Computed values

Q: What does r2SCAN give for LiSrCaFeN2 in P42/m?
A: The highest magnetic moment on any atom is 2.43 μB, the μ0M is 0.00 T and the energy change from FM to the most stable non-FM ordering is -1 meV per magnetic atom.

Task: estimate the r2SCAN+U+rVV10 result for lithium nickel oxide in No. 12.
Answer: formation energy from the elements -1.5 eV per atom
In experiments on LiNiO2 (R-3m), the formation enthalpy is -1.537 eV/atom (powder, 298 K, high-temperature oxide melt drop solution calorimetry).

Q: What does r2SCAN give for BiCeNa3O5 in No. 12?
A: The magnetic moment per atom is 0.0 μ_B/atom.

Task: estimate the r2SCAN result for C4CoN3 in No. 167.
Answer: V/N 11 Å3/atom

Q: What does r2SCAN+rVV10 give for FeOF in Amm2?
A: The highest magnetic moment on any atom is 3.67 μB, the μ0M is 0.00 T and the energy change from FM to the most stable non-FM ordering is -383 meV per magnetic atom.
In experiments on FeOF (tetragonal, P42/mnm), the ordered moment is 4.8 μB (for Fe, neutron diffraction).

Q: What does r2SCAN give for B2CaGeO6 in No. 15?
A: The calculated smallest direct gap is 4.74 eV.

Task: estimate the r2SCAN result for ordered Hf0.5Ti0.5Fe2 in No. 216.
Answer: formation energy from the elements -0.2 eV per atom

Q: What does HSE06 give for BaCuLaSe2Te in No. 63?
A: The magnetic moment per atom is 0.0 μ_B/atom.

Q: What does PBE give for terbium oxyselenide in No. 164?
A: The formation energy from the elements is -3.1 eV per atom.

Q: What does derived from r2SCAN and from the RPA on formation and cohesion (on PBE's orbitals) give for BaRuH8 in I-4m2?
A: The shift in formation energy E_f due to the RPA correction is 0.11 eV per atom.

Task: estimate the r2SCAN+rVV10, from the Fermi surface result for Bi4Pt5Te2 in No. 164.
Answer: mean plasma frequency 4.62 eV

Q: What does r2SCAN give for B2BeOs2Re4 in No. 60?
A: The shear modulus of elasticity is 136 GPa and the Young's modulus (Y) is 363 GPa.

Q: What does PBE give for NSbYb3 in No. 221?
A: The V/N is 22 Å3/atom.

Q: What does HSE06 give for cesium lithium sulfate in No. 216?
A: The calculated electronic band gap is 7.0 eV.

Q: What does r2SCAN give for CuIrLi2Zn2 in No. 164?
A: The V/N is 13 Å3/atom.

Q: What does PBE give for LiMnNiSn in No. 216?
A: The highest magnetic moment on any atom is 3.64 μB, the μ0M is 0.81 T, the magnitude of the spin polarisation of the Fermi-level density of states is 100 % and the energy change from FM to the most stable non-FM ordering is 171 meV per magnetic atom.